When CrB-type ScSi is calculated with PBE0, the volume is 17.9 Å³ per atom. When 1T-Te$_2$Ti (P-3m1, no. 164) is calculated with PBE0, the volume is 29.2 Å³ per atom. In experiments on Te2Ti (P-3m1), the volume is 26.76 Å³/atom (diffraction). When Bi$_4$GeTe$_7$ (P-3m1, no. 164) is calculated with optB88-vdW, the volume is 34.2 Å³ per atom. When marcasite-type OsP$_2$ is calculated with LAK, the volume is 15.0 Å³ per atom. Experimentally, it has a volume of 14.64 Å³/atom (diffraction). We ran hybrid DFT (HSE06) on the sodium aluminum fluoride Na$_3$AlF$_6$ (P2$_1$/c, no. 14) and found that its volume is 11.9 Å³ per atom. In experiments on it, the volume is 11.79 Å³/atom (295 K, diffraction). We ran HSEsol on β-Na$_2$S$_2$ and found that its volume is 21.6 Å³ per atom. Experiment gives Na2S2 (R-3m) a volume of 26.23 Å³/atom (diffraction). We ran RPBE on the thallium silver telluride TlAgTe$_2$ (I-4m2, no. 119) and found that its volume is 32.0 Å³ per atom. In the lab, it shows a volume of 29.23 Å³/atom (diffraction). We ran rVV10 on rock-salt BrNa and found that its volume is 26.3 Å³ per atom. As measured, it has a volume of 26.64 Å³/atom (diffraction). We ran PBE0 on the indium telluride In$_2$Te$_3$ (Imm2, no. 44) and found that its volume is 37.2 Å³ per atom. When In2Te3 (F-43m) is measured, the volume is 35.18 Å³/atom (diffraction). We ran LAK on chalcopyrite GaLiTe$_2$ (I-42d, no. 122) and found that its volume is 31.8 Å³ per atom. When the potassium copper niobium sulfide K$_2$CuNbS$_4$ (Fddd, no. 70) is calculated with r2SCAN0, the volume is 26.6 Å³ per atom. Experiment gives K2CuNbS4 (Fddd) a volume of 26.50 Å³/atom (diffraction). When rhombohedral CsGeI$_3$ is calculated with PBE+D3, the volume is 41.8 Å³ per atom. Experiment gives CsGeI3 (R3m) a volume of 42.79 Å³/atom (293 K, diffraction).